First-principles data

## cubic intermetallic ScNi₂Cd [No. 225], cell parameters taken from ScPd₂Cd
SevenNet-l3i5 (machine-learned potential) results
longitudinal acoustic velocity (polycrystalline average): 3.345 km/s
polycrystalline shear wave velocity: 1.571 km/s
θ_D from elastic constants: 201.7 K

## triclinic C₁₃H₁₂N₂O₂ [No. 2]
rVV10 results
longest H–X distance (X = first-shell neighbor): 1.100 Å

## tarbuttite (HZn₂PO₅)
r²SCAN results
average volume per atom: 10.8 Å3/atom
expt.: volume 10.82 Å³/atom (diffraction)

## Ta4Ga3Al [Pmm2]
PBEsol results
remark: without LO-TO splitting
highest optical phonon frequency at Γ: 431 cm-1

## orthorhombic intermetallic BaCd₂ [No. 74]
r²SCAN results
near-Fermi-level density of states (DOS, window half-width ≈ 0.4 eV): 0.758 states/eV per atom
Voigt–Reuss–Hill shear modulus: 6.50 GPa
E_Hill: 18.18 GPa
Voigt-Reuss-Hill Poisson ratio ν_VRH: 0.399
longitudinal acoustic velocity (polycrystalline average): 2.476 km/s
polycrystalline shear wave velocity: 1.016 km/s

## Sc2AlSe [R3m]
RPA@r²SCAN results
E_form: -0.95 eV atom⁻¹

## rhombohedral BaSrSTe [No. 160]
r²SCAN results
K_0: 39 GPa

## Mg2Cd3ZnO6 [P2/m]
SevenNet-l3i5 (machine-learned potential) results
K_0: 113 GPa

## tetragonal cesium palladium mercury bromide Cs₂PdHgBr₆ [No. 139], -3% [100] uniaxial strain, lateral dimensions fixed
evGW0@PBEsol results
calculated band-gap energy: 2.35 eV

## α-Ga2O3 [R-3c], +2.25% shear strain between [11-20] and [1-100]
GFN1-xTB (tight binding) results
energy difference ΔE with respect to the unstrained lattice: 0.792 meV/atom
shearing stress (τ): 1.096 GPa

## tetragonal intermetallic Ti₂Co [No. 139], +2.4% uniaxial deformation along [110]
r²SCAN-L results
near-Fermi-level density of states (DOS, window half-width ≈ 0.2 eV): 0.792 states/eV per atom
average band velocity magnitude at E_F: 3.296 10⁵ m/s
spin polarization near the Fermi level: -1.88 %
maximum local spin moment: 0.836 Bohr magnetons

## FeB-type manganese monoboride [No. 62], -0.75% biaxial strain parallel to (010)
r²SCAN results
near-Fermi-level density of states (DOS, window half-width ≈ 0.2 eV): 0.212 states/eV per atom
spin polarization near the Fermi level: -18.14 %
maximum local spin moment: 2.250 Bohr magnetons
energy difference ΔE with respect to the unstrained lattice: 1.614 meV/atom
mean biaxial stress (tension positive): -4.032 GPa

## Zr₂AlC MAX phase [No. 194]
MACE-MPA-0 (machine-learned potential) results
average volume per atom: 17.3 Å3/atom

## orthorhombic hafnium nickel bismuth antimonide Hf₄Ni₄BiSb₃ [No. 25]
rVV10 results
near-Fermi-level density of states (DOS, window half-width ≈ 0.4 eV): 0.648 states/eV per atom
energy relative to the ordered Fmm2 structure: -0.678 meV/atom

## rhombohedral intermetallic PdAu₂Sn₄ [No. 166]
PET-OMat-S (machine-learned potential) results
remark: without LO-TO splitting
highest optical phonon frequency at Γ: 169 cm-1

## epsilon-tellurium(IV) iodide, -1.2% biaxial strain parallel to (001)
HSEsol results
remark: doubtful: the step to a band edge, which was taken from another method's bands, may not hold here
calculated direct band gap: 2.461 eV